DFT results

PBEsol gives ZrCo6Ge3Si3 [P-6m2] a formation enthalpy of -0.52 eV per atom.
PBE gives SnGeC14 [P-4m2] (biaxial ε∥ = +0.5%, (001) plane) a calculated minimum direct band gap of 1.833 eV.
PET-MAD-S 1.6 (machine-learned potential) gives AgMo3 [P4/mmm] (remark: doubtful: it relaxed to a cell whose proportions differ from the given one's by over 8%) a formation enthalpy of 0.49 eV per atom.
r2SCAN+D4 predicts that AuGa3 [P6_3/mmc] (remark: doubtful) has a density of electronic states g(E) within roughly 0.2 eV on either side of the Fermi level of 0.320 states/eV per atom.
SevenNet-0 (machine-learned potential) gives AlGaZnO4 [R3m] a formation enthalpy of -2.08 eV per atom.
PBEsol gives NbMn2Al [Fm-3m] a volumetric mass density of 7.325 g/cm^3, a nearest-neighbor distance averaged over all atoms of 2.567 Å, a lattice parameter along the a axis of 5.928 Å and a mean bond length between the Nb site and its 8 nearest neighbours of 2.567 Å.
HSE06@PBE predicts that NaCl-type sodium iodide (at 1 GPa) has a calculated electronic band gap of 4.73 eV. Experimentally, NaI (Fm-3m) at ambient pressure has a band gap of 5.9 eV.
PBEsol predicts that Hf2Ti3N5 [R-3m] (under uniaxial strain of +2% in the [0001] direction, other dimensions fixed) has a density of electronic states g(E) within roughly 0.2 eV on either side of the Fermi level of 0.395 states/eV per atom, a strain energy Es of 5.875 meV per atom and an axial stress under uniaxial loading (tensile positive) of 9.446 GPa.
PBEsol predicts that PtFe3 [P4/mmm] has an atomic volume of 12.4 Å3/atom. Experimentally, PtFe3 (Pm-3m) has a volume of 14.49 Å³/atom (diffraction).
PBE gives beta-silicon nitride [P6_3/m] (+3.6% uniaxial deformation along [1-100]) a minimum optical phonon frequency ω_min at the Γ point (imaginary modes negative) of 177.2 cm^-1, an ε∞ (isotropic average) of 4.316 and a directionally averaged long-wavelength refractive index of 2.078. Experimentally, unstrained Si3N4 (P63/m) has an electronic permittivity of 4. Experimentally, unstrained Si3N4 (β, P63/m) has a refractive index of 2.05 (at 589 nm, least principal value).
SevenNet-l3i5 (machine-learned potential) predicts that SbNbF8 [C2/m] (remark: doubtful: it includes the strain energy of another functional's geometry) has a formation enthalpy of -2.59 eV per atom.
PBE predicts that Zn3InGaO6 [R3m] (+1% uniaxial deformation along [0001]) has a calculated electronic band gap of 0.91 eV. As measured, Zn3InGaO6 (amorphous) has an optical gap of 2.95 eV (298 K, nominal target composition, film Zn content differs, Tauc plot).
MACE-MPA-0 (machine-learned potential) gives orthorhombic PtSi [Pnma] (-2.25% biaxial strain in the (010) plane) an atomic volume of 14.9 Å3/atom. When unstrained PtSi (Pnma) is measured, the volume is 14.79 Å³/atom (diffraction).
PBEsol predicts that HfTi2N3 [P-3m1] (-1.5% uniaxial deformation along [0001]) has an atomic volume of 10.0 Å3/atom.
PBEsol predicts that Ta3Nb2C5 [R-3m] (+1% uniaxial strain along [11-20]) has an average transverse strain of -0.236 %.
PBEsol predicts that L12 FeNi3 [Pm-3m] has an atomic volume of 10.6 Å3/atom. Experiment gives it a volume of 11.14 Å³/atom (diffraction).
GW (G0W0 from PBE) gives Mo2SeTe3 [P3m1] a calculated minimum direct band gap of 1.103 eV.
PBE gives Cs2PbO3 [Cmcm] (remark: doubtful: it includes the strain energy of another functional's geometry) a formation enthalpy of -1.33 eV per atom.
MACE-MPA-0+D3(BJ) (machine-learned potential) gives ZrGeO4 (zirconium germanate) [P2_1/c] a formation enthalpy of -2.64 eV per atom.
PBEsol gives Au8S [Immm] a formation enthalpy of 0.27 eV per atom.
GW (G0W0 from PBEsol) gives NaCl-type barium sulfide a calculated electronic band gap of 3.55 eV. When it is measured, the band gap is 3.8 eV (rock salt, indirect).
MACE-MPA-0 (machine-learned potential) predicts that Rb4PtNiH4 [P4/mmm] (remark: without LO-TO splitting) has a maximum zone-center phonon frequency (no LO-TO splitting) of 1912 cm^-1.
PBEsol predicts that Sr3Ca3Au2ZnHg [Amm2] (biaxial ε∥ = -2.4%, (001) plane) has a calculated electronic band gap of 0.00 eV.
vdW-DF-cx gives PtSe2 (platinum diselenide) [P-3m1] (in the unit cell of PtS2) a bulk modulus K of 173 GPa.